Simulation summary

With LDA, we obtain for a 2D slab of rhombohedral graphite (carbon) (space group R-3m, no. 166) (number of layers: 2) (remark: doubtful) a work function of 4.5 eV. When C (graphene, P63/mmc) is measured, the work function is 4.39 eV (monolayer, threshold X-PEEM).

With LDA, we obtain for a V_Te× center (site 4 of 4) in a sheet of SnGeBi4Se4Te4 (28 atoms per supercell) a work function of 5.3 eV.

Calculations on a film, in (001) orientation, of WMo (parent-cubic {211} orientation, thickness of about 10 Å, with replacement of the outermost tungsten by germanium) with r2SCAN yield a work function of 4.6 eV.

Calculations on the (11-20) face of trigonal Ge2SiC (space group P3m1, no. 156) (9.0 Å thick) with PBE yield a work function of 4.6 eV.

With RPBE, we obtain for the (110) surface of VPtSi (space group F-43m) (8.2 Å film) a work function of 4.2 eV.

Calculations on the (110) surface of RhCuAl2 (space group P4/mmm) (6.3 Å film) with RPBE yield a work function of 4.4 eV.

Calculations on the (10-10) face of hexagonal Sn2CGe (space group P6_3mc, no. 186) (16.9 Å thick) with PBE yield a work function of 4.7 eV.

With r2SCAN, we obtain for a 2D slab of yttrium monoiodide a work function of 4.4 eV.